Computed values

Formula, Space group, System, Functional, Remark, Calculated band gap [eV], expt.
YAgCuIn, F-43m, "(110) surface, 9.5 Å film", WC, -, 0.0, -
Na2CN2 (010), "C2/m, #12", 9.9 Å film, DFT-HSE06, -, 3.8, -
RbAgH2Br4, I222, "(100) surface, 9.2 Å film", HLE16, -, 3.7, -
CaBiO2Cl (110), "P21/m, #11", 10.2 Å film, DFT-PBEsol, -, 3.1, -
Ag3Al5, "P4/mmm, #123", -, MVS, -, 0.0, -
LaFe2C2, Fddd, -, DFT-HSE06, -, 0.0, -
HgP2, P43212, "(001) surface, 4.9 Å film", DFT-HSE06, -, 1.8, -
MgZnO2, Pmc21, "(010) surface, 16.8 Å film", HSE06@PBE, -, 3.4, "MgZnO2 (alloy, P63mc): band gap 4.5 eV (film)"
VSn2PtS8, "Cm, #8", "sheet, 2 layers", HSE06+D3(BJ), -, 0.7, -
Sc5S2 (001), "C2/c, #15", 6.2 Å film, DFT-HSE06, -, 0.0, -
RhAu3Cu4 (100), "C2/m, #12", 4.0 Å film, N12, -, 0.0, -
Hf2Ir2Co2ZnIn, "P-4m2, #115", -, DFT-PBEsol, -, 0.0, -
Cu7GaAl4, P-1, "(001) surface, 6.3 Å film", HISS, -, 0.0, -
Ti5Ru3 (110), "P4/mmm, #123", 4.3 Å film, DFT-HSE06, -, 0.0, -
CuSO4, "P21/m, #11", -, r²SCAN+D3(BJ), not the ground state, 1.1, -
MgPt2Al (110), "P4/mmm, #123", 8.2 Å film, optB88-vdW, -, 0.0, -
CaZr4Zn5 (110), "P4/mmm, #123", 9.5 Å film, DFT-HSE06, -, 0.0, -
CoIrSb2P2, "Pc, #7", -, sX-LDA, -, 0.2, -
Ca2IrPtN2, Pmmm, -, DFT-PBEsol, -, 0.0, -
FeSi2, -, "(110) film, about 8 Å thick, with Co for the outermost Fe", DFT-PBEsol, -, 0.0, -
Pd2AsTe, P21/c, "(010) surface, 9.7 Å film", DFT-HSE06, -, 0.0, -
ordered BaSe0.25S0.25Te0.5, "Pmm2, #25", -, TASK, -, 3.0, -
LaCoPoO6 (11-20), "P312, #149", 5.2 Å film, HISS, -, 2.4, -
Ni5Pd3B4, "Cm, #8", -, DFT-HSE06, -, 0.0, -
MgZr3, "Pmmn, #59", -, MS-B86bl, -, 0.0, -
ordered KHgAs0.5Sb0.5 (11-20), "P3m1, #156", 9.3 Å film, DFT-HSE06, -, 1.5, -
FeMnCo2Ni8, "P-31m, #162", -, r²SCAN+rVV10, -, 0.0, -
Au2GeBi2, P-1, "(001) surface, 9.0 Å film", DFT-PBEsol, -, 0.0, -
SnBiSe3, "R-3, #148", -, WC, -, 0.0, -
CaF2, Fm-3m, "(311) surface, 9.8 Å film", DFT-HSE06, -, 7.7, bulk CaF2 (Fm-3m): band gap 11.8 eV
In2GaAlSe6, C2/c, "(110) surface, 8.7 Å film", GW (G0W0 from r²SCAN), -, 3.1, -
ordered Ca2NBr0.5I0.5 (11-20), "R-3m, #166", 3.7 Å film, DFT-HSE06, -, 2.0, -